[DFT-PBEsol] Pd3Co3GeSi2 [P-6, #174]: volume = 12.5 A^3/atom
[DFT (r2SCAN)] rock-salt SrO [Fm-3m], at 6 GPa: volume = 16.3 A^3/atom; vs experiment: SrO (Fm-3m) at ambient pressure: volume 17.01 Å³/atom (diffraction)
[DFT-PBEsol] NaNbO3 [R3m]: volume = 12.3 A^3/atom; vs experiment: NaNbO3 (Pbcm): volume 11.88 Å³/atom (diffraction)
[DFT (LDA)] TaNbCN [Pm, #6]: volume = 13.1 A^3/atom
[PET-OMat-S (machine-learned potential)] Ba3B2N4 [P2_12_12_1, #19]: volume = 19.8 A^3/atom; vs experiment: volume 19.25 Å³/atom (diffraction)
[DFT-PBE] SrClI [F-43m, #216]: volume = 36.9 A^3/atom
[MACE-MPA-0 (machine-learned potential)] InGaO3 [R-3, #148], (0001) in-plane biaxial strain of -0.8%: volume = 11.4 A^3/atom; vs experiment: unstrained InGaO3 (P63/mmc): volume 11.42 Å³/atom (diffraction)
[DFT (LDA)] ordered Mo0.25W0.75S2 [R3m, #160], (0001) in-plane biaxial strain of -0.75%: volume = 16.6 A^3/atom
[DFT-PBEsol] infinite-layer CaCoO2 [P4/mmm, #123]: volume = 11.1 A^3/atom
[PET-MAD-S 1.6 (machine-learned potential)] WTiO4 [Pmn2_1, #31]: volume = 10.8 A^3/atom
[DFT-PBEsol] La2SbO2 [I4/mmm, #139]: volume = 22.2 A^3/atom
[DFT-PBE] TiB [P4/mmm, #123]: volume = 10.6 A^3/atom; vs experiment: TiB (Pnma): volume 10.67 Å³/atom (diffraction)
[rev-vdW-DF2] orthorhombic La2Ti2O7 [Cmc2_1, #36], (001) in-plane biaxial strain of -1.5%: volume = 12.6 A^3/atom; vs experiment: unstrained La2Ti2O7 (P21): volume 12.65 Å³/atom (diffraction)
[MACE-MPA-0 (machine-learned potential)] Hg4SSeTe2 [P3m1, #156]: volume = 33.0 A^3/atom
[DFT-PBE] Ti2N [R-3m, #166]: volume = 12.6 A^3/atom; vs experiment: Ti2N (I41/amd): volume 12.58 Å³/atom (diffraction)
[WC] ordered Ta0.5Nb0.5P [Imm2, #44]: volume = 15.6 A^3/atom
[PET-OMat-S+D3(BJ) (machine-learned potential)] Sn4GeS5Se5 [P3m1, #156], -3% [11-20] uniaxial strain: volume = 23.2 A^3/atom
[DFT-PBE] HfMo2Si2 [I4/mmm, #139]: volume = 16.4 A^3/atom
[DFT-PBE] Cd3Hg3Be5ZnS12 [P31m, #157]: volume = 20.5 A^3/atom
[rigid-ion Morse (force field)] ScAlO3 [C2/m, #12], (001) in-plane biaxial strain of +3%: volume = 11.3 A^3/atom; vs experiment: unstrained ScAlO3 (Pnma): volume 9.30 Å³/atom (diffraction)
[DFT (r2SCAN)] ordered W0.375Mo0.625N [P3m1, #156], 2 GPa: volume = 10.0 A^3/atom
[PET-MAD-S 1.6 (machine-learned potential)] TiO2 [P3_221, #154] (remark: doubtful): volume = 19.7 A^3/atom; vs experiment: TiO2 (P42/mnm): volume 10.41 Å³/atom (diffraction)
[DFT-PBE] rhombohedral LaAlO3 [R-3c], -0.8% biaxial strain in the (0001) plane: volume = 11.0 A^3/atom; vs experiment: unstrained LaAlO3 (R-3c): volume 10.85 Å³/atom (diffraction)
[DFT-PBEsol] Cr3Fe3Ni2C2 [P-4m2], +1.6% uniaxial strain along [110] (remark: doubtful): volume = 10.4 A^3/atom